Calculated properties

## cubic Ba₂CaSeO₆(110) [Fm-3m], 8.7 Å thick film
hybrid DFT (HSE06) results
surface energy γ: 1.25 J/m²

## Y4RhAl [F-43m], Tl substituting for Al, 1 in 4
DFT (r2SCAN) results
substitution energy: -0.05 eV

## tetragonal SrSiAs₂(110) [I-42d], 5.0 Å thick film
N12-SX results
calculated bandgap energy: 1.80 eV

## tetragonal Y₄InSeS₂ [I-4m2]
DFT (r2SCAN) results
ρ_calc: 5.272 g/cm^3
mean NN distance: 2.827 angstrom
lattice parameter a: 5.792 angstrom
cell length c: 11.52 angstrom
mean nearest-neighbour (NN) distance of selenium for a coordination number of 6: 2.912 angstrom
mean nearest-neighbour (NN) distance of sulfur for a coordination number of 6: 2.866 angstrom

## ScRhPtSn [I-4m2]
r2SCAN+rVV10 results
N(E) within ~0.4 eV of EF: 0.421 states/eV per atom

## orthorhombic Sc₇Co₂S₂(010) [Imm2], 20.3 Å thick film
r2SCAN+rVV10 results
work function: 3.93 eV

## hexagonal Zr₃Ir₂RhAl₃(10-10) [P-62m], 18.3 Å thick film
MACE-MPA-0 (machine-learned potential) results
surface energy γ: 1.93 J/m²

## tetragonal MgBeSn₂As₄ [I-4], Ag-on-Mg substitution (Ag(Mg)), 1-in-4 replacement
hybrid DFT (HSE06) results
calculated largest energy gap near the Fermi level: 0.823 eV
calculated energy gap between occupied and unoccupied states: 0.000 eV

## Pt₅Ag₆, (100)-oriented slab, roughly 9 Å in thickness, a {211} face of the cubic parent, outermost platinum substituted with nickel
DFT (r2SCAN) results
net spin moment: 0.18 μB/atom

## Sr2Fe3O3Se2 [Pbam]
hybrid DFT (HSE06) results
largest atomic spin magnetic moment: 3.494 μB
experiment: ordered moment = 3.38 μB (for Fe, 20 K, neutron powder diffraction)

## trigonal SiSn(10-10) [P-3m1], film thickness: 11.0 Å, termination: H
DFT (r2SCAN) results
surface formation energy with respect to the bulk and H₂ molecules: 0.279 J/m²

## SrPdAuSn2 [P4/nmm], (100) surface, 4.7 Å film
hybrid DFT (HSE06) results
calculated bandgap energy: 0.00 eV

## MgPdGa [Pnma], (010) surface, 6.3 Å film
DFT (r2SCAN) results
remark: doubtful
N(E) within ~0.2 eV of EF: 0.369 states/eV per atom

## tetragonal HfZr₃CN₃(110) [P4mm], 11.4 Å thick film
DFT (r2SCAN) results
work function: 2.35 eV

## ThSi2-type YSi2 [I41/amd], Ca substituting for Y, 1 in 10
DFT (PBEsol) results
N(E) within ~0.4 eV of EF: 0.421 states/eV per atom

## BaSrAu4 [P6/mmm], (11-20) surface, 7.1 Å film
hybrid DFT (HSE06) results
remark: doubtful: it includes the strain energy of another functional's geometry
surface energy γ: 0.69 J/m²

## rhombohedral MgSc₄AgZn₂(11-20) [R-3m], 9.6 Å thick film
DFT (PBEsol) results
work function: 3.86 eV

## tetragonal RhNi₄(001) [I4/mmm], 8.7 Å thick film
DFT (PBEsol) results
net spin moment: 0.65 μB/atom

## orthorhombic ZrWSi(100) [Pnma], 10.4 Å thick film
hybrid DFT (HSE06) results
N(E) within ~0.2 eV of EF: 0.354 states/eV per atom

## Y3Ni8Ga [Cm]
DFT (PBEsol) results
remark: doubtful: it relaxed to a cell whose proportions differ from the given one's by over 8%
N(E) within ~0.4 eV of EF: 0.767 states/eV per atom

## trigonal Hf₂NbC₃ [P-3m1], neutral vacancy on the C sublattice (V(C)) (next to 3 Hf and 3 Nb), periodic cell with 24 atoms
LAK results
N(E) within ~0.4 eV of EF: 0.234 states/eV per atom

## hexagonal MgZnGa(11-20) [P-6m2], 13.0 Å thick film
HSEsol results
remark: doubtful: it includes the strain energy of another functional's geometry
surface energy γ: 0.96 J/m²

## tetragonal hafnium oxide(101), 14.6 Å thick film
r2SCAN+D3(BJ)-ATM results
CBM depth below vacuum: 2.27 eV
experiment: HfO2 (phase not stated): electron affinity = 2.7 eV

## hcp silver(10-11), 4.4 Å thick film
hybrid DFT (HSE06) results
work function: 4.41 eV
experiment: Ag (Fm-3m): work function = 4.7 eV (clean surface)